Calculated properties

formula, space group, case, functional, remark, result, expt.
trigonal Mo2V2SeTe7, P3m1, "Fe-for-Mo substitution (site 1 of 2), 16.7% Fe", r2SCAN+rVV10, -, DOS near E_F (about ±0.4 eV) 0.315 states/eV per atom; electron spin polarization in an energy window around E_F 54.59 %; total spin magnetic moment of the cell 7.976 μB; maximum atom-resolved spin moment 2.333 μB, -
SrYCoO4, I4mm, "(100) surface, 7.4 Å film", DFT-PBEsol, -, average distance from each atom to its closest neighbor 2.017 angstrom; film thickness measured between the outermost atomic centers 6.057 angstrom; closest atom–atom distance 1.838 angstrom, -
monoclinic CdHgZn2Se2S2, Pm, -, Stillinger-Weber (force field), -, polycrystalline shear modulus in the Voigt-Reuss-Hill approximation 30.87 GPa; VRH Young's modulus 80.63 GPa; maximum zone-centre vibrational frequency of the computational cell 419.0 1/cm; mixing energy relative to CdHgZn2S4 and CdHgZn2Se4 in the Pm structure 6.796 meV atom⁻¹, -
orthorhombic YSc3In2N6, Pmmm, -, WC, doubtful: it includes the strain energy of another functional's geometry, mixing energy relative to Sc2InN3 and Y2InN3 in the Pmmm structure 31.97 meV atom⁻¹, -
Ga2TeS, -, 2D sheet, PBE+D3, doubtful, electron affinity 4.51 eV, -
hexagonal CoCu, P6_3/mmc, -, PET-OMat-S (machine-learned potential), -, formation enthalpy 0.14 eV atom⁻¹, -
tetragonal Cd2SSe, P-4m2, -, Stillinger-Weber (force field), -, bulk modulus B_0 57 GPa, -
rock-salt lithium chloride, Fm-3m, -, r2SCAN+D3(BJ), -, V/N 15.9 Å3/atom, volume = 17.00 Å³/atom (diffraction)
rhombohedral NbMoAl10, R-3, "Sn-for-Al substitution (next to 9 Al and 3 Mo), 1 in 40", DFT-PBEsol, doubtful: it includes the strain energy of another functional's geometry, energy of substitution 0.89 eV, -
monoclinic ScNbS4, P2/m, "2D sheet, 2 layers", PBE+D3(BJ), -, DOS near E_F (about ±0.2 eV) 0.107 states/eV per atom, -
monoclinic WMoS2Se2, Cm, "2D sheet, 2 layers", optB88-vdW, -, calculated energy gap 1.23 eV, "WMoS2Se2 (alloy, P63/mmc): optical gap = 1.74 eV (nanostructure, UV-Vis absorbance)"
HfZr3S8, P-3m1, -, DFT (LDA), -, calculated smallest valence-to-conduction band gap at the same k-point 0.712 eV, -
rock-salt YBi, Fm-3m, "(001) surface, 18.7 Å film", DFT-PBE, -, calculated energy gap 0.00 eV, "bulk YBi (Fm-3m): band gap = 0 eV (metallic, no gap)"
CsCl-type cobalt monoaluminide, -, "(110) surface plane, 5.9 Å film", DFT-PBE, -, DOS near E_F (about ±0.2 eV) 0.807 states/eV per atom, -
tetragonal Al5P4As, I-4, -, revPBE, doubtful, m_e* 0.33 mₑ, -
rhombohedral barium titanium oxide, -, "vanadium-for-Ti substitution, 1 in 7", AM05, -, total spin magnetic moment of the cell 1 μB; maximum atom-resolved spin moment 0.645 μB, -
monoclinic BiSb3Se2Te4, Cm, "2D sheet, 2 layers", DFT-HSE06, doubtful, electron affinity 4.27 eV, -
trigonal InGaP2, P3m1, "(11-20) surface plane, 4.0 Å film", DFT-PBE, -, VBM depth below vacuum 5.66 eV, -
nickel monosilicide, -, "slab model of the (001) surface, about 11 Å thick, with Pt for the outermost Ni", DFT-PBE, -, DOS near E_F (about ±0.2 eV) 0.332 states/eV per atom, -
orthorhombic Si3C2Ge, C222_1, "(110) surface plane, 13.6 Å film", DFT-PBEsol, -, surface energy per unit area 1.37 J/m^2, -
rhombohedral ZnHgSTe, R3m, "(11-20) surface plane, 6.5 Å film", DFT-PBE, -, average distance from each atom to its closest neighbor 2.441 angstrom; film thickness measured between the outermost atomic centers 4.739 angstrom; closest atom–atom distance 2.268 angstrom, -
trigonal WAlN2, P3m1, -, PET-OMat-S (machine-learned potential), -, V/N 11.2 Å3/atom, -
trigonal TaWMoN3, P3m1, "Na-for-Ta substitution, 1 in 4", DFT-PBEsol, -, unit-cell edge length a 2.877 angstrom; unit cell dimension c 8.553 angstrom; average bond length at the dopant site (6 nearest neighbors) 2.288 angstrom; atomic volume change ΔΩ/Ω_0 -0.227 %, -
rhombohedral MnNi2TiO6, R3, "Co-for-Ni substitution (site 1 of 2), 1 in 8", DFT-PBEsol, doubtful, energy of substitution 0.09 eV, -